Simulation summary

- tetragonal KInTe2 in I4/mcm: rSCAN calculated band-gap energy 1.30 eV
- trigonal ordered InP0.5Sb0.5 in P3m1, neutral In monovacancy (next to 1 P and 3 Sb), 36-atom cell: r2SCAN average displacement of first-nearest-neighbor atoms away from the defect site -0.457 Å, maximum host-atom displacement 0.549 Å
- rhombohedral ordered AlP0.5As0.25Sb0.25 in R3m, (11-20) facet, 4.1 Å film: r2SCAN specific surface energy 0.62 J/m^2
- orthorhombic Hf4CN in Cmmm, (1 0 0) facet, 3.8 Å film: PBE specific surface energy 2.34 J/m^2
- orthorhombic ordered Mg0.25Cd0.25Zn0.5O in Amm2: HSE06 calculated band-gap energy 2.28 eV
- fcc platinum, (1 1 1) facet, 16.0 Å film: PBEsol D(E) averaged from about 0.2 eV below to about 0.2 eV above EF 1.966 states/eV per atom
- La3Si2 in P4/mbm, In substituting for Si, 1 in 12: r2SCAN D(E) averaged from about 0.4 eV below to about 0.4 eV above EF 0.900 states/eV per atom
- theta-Al2Cu in I4/mcm: MACE-MPA-0 (machine-learned potential) atomic volume 14.9 Å³/atom [measured: volume 14.96 Å³/atom (diffraction)]
- rocksalt scandium antimonide, (0 0 1) facet, 17.7 Å film: PBE D(E) averaged from about 0.2 eV below to about 0.2 eV above EF 0.157 states/eV per atom
- orthorhombic PtCu2 in Immm, (0 0 1) facet, 11.9 Å film: MACE-MPA-0 (machine-learned potential) specific surface energy 1.35 J/m^2
- trigonal HfZrNbN3 in P3m1, (11-20) facet, 8.0 Å film: PBE specific surface energy 2.44 J/m^2
- wurtzite gallium phosphide, (11-20) facet, 7.6 Å film: PBEsol VBM depth below vacuum 5.47 eV [measured: GaP (F-43m): ionisation energy 6 eV (approximate)]
- monoclinic ordered Mg0.5Zn0.5Cl2 in P2/m: PBE+D3(BJ) mean interlayer d-spacing 5.819 Å
- monoclinic InGaAl4N6 in Pm: SevenNet-0+D3(BJ) (machine-learned potential) formation energy -1.08 eV per atom
- PtNiGeSi in Pmn21, (100) surface, 5.3 Å film: r2SCAN D(E) averaged from about 0.2 eV below to about 0.2 eV above EF 0.420 states/eV per atom
- hexagonal TiCrN2 in P-6: PET-OMat-S (machine-learned potential) elastic constant C44 109.3 GPa, highest phonon frequency at q = 0 for the cell used in the calculation 657.9 cm-1